According to r2SCAN+D4, orthorhombic CrAs has an atomic volume of 16.4 Å3/atom. Measurements on CrAs (Pnma) find a volume of 15.57 Å³/atom (diffraction).
At the revTPSS level, reedmergnerite (NaSi₃BO₈) shows an atomic volume of 11.6 Å3/atom. As measured, it has a volume of 11.33 Å³/atom (diffraction).
At the vdW-DF2 level, melilite-type Sr₂MgSi₂O₇ shows an atomic volume of 14.6 Å3/atom. When it is measured, the volume is 13.81 Å³/atom (293 K, diffraction).
According to optB86b-vdW, CaZn₂ [Imma, #74] has an atomic volume of 20.5 Å3/atom.
According to r2SCAN, Ruddlesden–Popper Sr₃Ti₂O₇ [I4/mmm, #139] has an atomic volume of 12.9 Å3/atom. Measurements on Sr3Ti2O7 (I4/mmm) find a volume of 12.92 Å³/atom (diffraction).
According to AFQMC, sphalerite (ZnS) (r²SCAN-relaxed geometry) (remark: in a supercell of 8 atoms, carried to the infinite crystal by the RPA) has an atomic volume of 19.7 Å3/atom. In the lab, it shows a volume of 19.78 Å³/atom (diffraction).
At the revPBE+D3 level, vacancy-ordered double perovskite Cs2TeBr6 [Fm-3m] shows an atomic volume of 37.6 Å3/atom. Experimentally, it has a volume of 35.85 Å³/atom (diffraction).
At the LDA level, SrMg₃SiN₄ [I4₁/a, #88] shows an atomic volume of 12.1 Å3/atom. In the lab, it shows a volume of 12.40 Å³/atom (293 K, diffraction).
According to PBEsol, HfAu₃ [Pmmn, #59] has an atomic volume of 17.6 Å3/atom.
At the vdW-DF-cx level, AlB2-type MnB₂ shows an atomic volume of 7.5 Å3/atom. In the lab, it shows a volume of 7.93 Å³/atom (diffraction).
At the HSE06 level, GaF₃ [R3̄c, #167] shows an atomic volume of 12.2 Å3/atom. Experiment gives it a volume of 11.77 Å³/atom (293 K, diffraction).
According to PBE0, Tl₃CuNb₂Se₁₂ [P2₁/c, #14] has an atomic volume of 28.8 Å3/atom. Measurements on it find a volume of 26.09 Å³/atom (175 K, diffraction).
According to BLYP, chalcopyrite CuGaSe₂ [I4̄2d, #122] has an atomic volume of 24.2 Å3/atom. Experiment gives it a volume of 21.76 Å³/atom (293 K, diffraction).
At the vdW-DF-cx level, kamiokite (Fe₂Mo₃O₈) shows an atomic volume of 10.9 Å3/atom. Measurements on Fe2Mo3O8 (P63mc) find a volume of 11.20 Å³/atom (diffraction).
According to revPBE, cubic Mg₂Ge has an atomic volume of 22.6 Å3/atom.
According to HSEsol, SnNb2O6 [C2/c] has an atomic volume of 12.6 Å3/atom. In the lab, it shows a volume of 12.87 Å³/atom (diffraction).